First-principles data

formula; space group; system; experiment; theory; mean atomic volume [Å³ per atom]
ordered AlAs0.6P0.4; R3m; -; -; MACE-MPA-0 (machine-learned potential); 22.2
PtGe2 (platinum digermanide); Fm-3m; -; PtGe2 (Pnnm): volume 17.39 Å³/atom (diffraction); HSE06; 18.1
ordered Ga1.5Al1.5PBi2; P3m1; -; -; r²SCAN; 27.9
LiZrSe2; P-3m1; -1.5% uniaxial strain along [0001]; -; HSE06; 19.7
Sc2PBi; P63/mmc; +0.5% biaxial strain in the (11-20) plane; -; HISS; 22.7
NaMgAs; R-3m; -; NaMgAs (P4/nmm): volume 23.26 Å³/atom (diffraction); PET-MAD-S 1.6 (machine-learned potential); 23.2
Cd2ZnSe3; I-4m2; at 3 GPa; -; vdW-DF3-opt1; 24.8
TaRhAu2; P4/mmm; -; -; LDA; 15.7